First-principles data

PBEsol run on tetragonal AgNa2AsSe4 (space group I-4, no. 82) finished: lowest optical phonon at the zone centre (negative if imaginary) = 14.91 cm⁻¹
PBEsol run on tetragonal K2BrClF2 (space group I4mm, no. 107) finished: volume = 22.6 Å³ per atom
PBEsol run on B1 CaO, uniaxial [110] strain of +1.6%, laterally clamped (remark: without LO-TO splitting) finished: highest zone-center phonon frequency = 279 cm⁻¹ [experiment: unstrained CaO (Fm-3m): highest zone-centre phonon = 311 cm⁻¹]
PBEsol run on tetragonal PtCs2F4Cl2 (space group I4/mmm, no. 139), ε_[001] = -2%, uniaxial (remark: without LO-TO splitting) finished: highest zone-center phonon frequency = 554 cm⁻¹
PET-OMat-S (machine-learned potential) run on tetragonal Ni2LuSi2 (space group I4/mmm, no. 139), ε_[100] = -2%, uniaxial (remark: without LO-TO splitting) finished: highest zone-center phonon frequency = 432 cm⁻¹
r2SCAN run on Sr2Ir3Ge (space group R-3m) finished: density of states within about 0.2 eV of the Fermi level = 0.594 states/eV per atom, Drude plasma energy (mean over directions) = 3.849 eV, Drude plasma energy (in the basal plane) = 3.769 eV, Drude plasma energy (along c) = 4.005 eV, resistivity times mean free path, ρλ (mean over directions) = 16.21 10⁻¹⁶ Ω m², resistivity times mean free path, ρλ (in the basal plane) = 16.26 10⁻¹⁶ Ω m²
PBEsol run on rhombohedral Ge5STe4 (space group R-3m, no. 166) finished: volume = 24.3 Å³ per atom
r2SCAN run on rhombohedral AgCsBr2 (space group R-3m, no. 166), lattice parameters set to RbAgBr2 values finished: mean distance to the nearest neighbour = 3.039 Å, mean distance from the Cs site to its 6 nearest neighbours = 3.442 Å
HSE06 run on InB3AsSb3 (space group P3m1) finished: volume = 20.6 Å³ per atom
MACE-MPA-0 (machine-learned potential) run on Ca2Mg2SiGe (space group Pmc21) finished: volume = 23.1 Å³ per atom
RS-DDH+SOC run on Na2Li2ZrO4 (space group C2/m) finished: theoretical smallest direct gap = 6.378 eV
vdW-DF3-opt1 run on Au3Cu (space group P63/mmc) finished: volume = 15.9 Å³ per atom [experiment: Au3Cu (Pm-3m): volume = 17.07 Å³/atom (diffraction)]
rVV10 run on tetragonal GaInAg2 (space group P4/mmm, no. 123), lattice parameters set to Mg2InGa values finished: density of states within about 0.2 eV of the Fermi level = 0.390 states/eV per atom
HSE06 run on trigonal Ni3Pt5Ir (space group P31m, no. 157) finished: formation energy = -0.30 eV per atom
r2SCAN run on monoclinic PbSnBaO3 (space group Cc, no. 9) (remark: doubtful) finished: mean electron effective mass = 0.70 electron masses
PET-MAD-S 1.6 (machine-learned potential) run on hexagonal Al3CuAgLa (space group P-6m2, no. 187) finished: formation energy = -0.43 eV per atom
PBEsol run on BaCaIn2Al2Te8 (space group P422), -3% biaxial strain in the (001) plane finished: volume = 32.3 Å³ per atom
PBEsol run on trigonal Rb2CsAt3 (space group P-3m1, no. 164) finished: volume = 54.4 Å³ per atom
DD-RSH-CAM run on rhombohedral CdCN2 (space group R-3m, no. 166), +1.6% equibiaxial strain in (11-20) finished: theoretical smallest direct gap = 4.342 eV
PBEsol run on monoclinic Pb3Sn5Si2 (space group Cm, no. 8) finished: density of states within about 0.2 eV of the Fermi level = 0.138 states/eV per atom
HSE06 run on hexagonal InTlThF6 (space group P-6, no. 174) finished: volume = 17.9 Å³ per atom
HSE06 run on GaAlB2N4 (space group R3m), at 20 GPa finished: theoretical smallest direct gap = 5.343 eV
SOGGA11 run on K3AuSeS (space group R3c) finished: mean electronic relative permittivity = 3.367, long-wavelength refractive index (mean over directions) = 1.835, birefringence (extraordinary less ordinary index) = 0.297
LDA run on triclinic WMoO6 (space group P-1, no. 2) finished: hole mass (harmonic mean over directions) = 2.564 m_e
PBEsol+SOC run on rhombohedral PtRu (space group R-3m, no. 166) finished: density of states within about 0.2 eV of the Fermi level = 0.983 states/eV per atom
PBEsol+U run on rhombohedral Zn5CdMgO7 (space group R3m, no. 160) finished: volume = 11.5 Å³ per atom
LAK run on Cd5S3Te2 (space group I-4m2), -1.5% uniaxial strain along [001] finished: theoretical smallest direct gap = 1.184 eV
PBEsol run on Ta2CrRh9 (space group P-3m1) finished: volume = 13.9 Å³ per atom
PET-OMat-S+D3(BJ) (machine-learned potential) run on In7As4Sb3 (space group R3m) (remark: metallic, and in good metals electrons carry most of the heat; the lattice part leaves out scattering by electrons, so may be too high) finished: lowest optical phonon at the zone centre (negative if imaginary) = 17.77 cm⁻¹, mean lattice thermal conductivity at 300 K = 5.314 W/(m K), lattice thermal conductivity across the c axis at 300 K = 5.611 W/(m K), lattice thermal conductivity along the c axis at 300 K = 4.722 W/(m K), mean lattice thermal conductivity at 300 K with a single isotope of each element = 5.326 W/(m K)
PBEsol run on trigonal Ga2NiRh3 (space group P-3m1, no. 164) finished: elastic Debye temperature = 367.5 K
GLLB-SC run on orthorhombic BiSbO3 (space group Pna21, no. 33), ε_[100] = +1.5%, uniaxial finished: theoretical band gap = 4.21 eV
HSE06 run on monoclinic In2PSb (space group Cm, no. 8) finished: theoretical band gap = 0.48 eV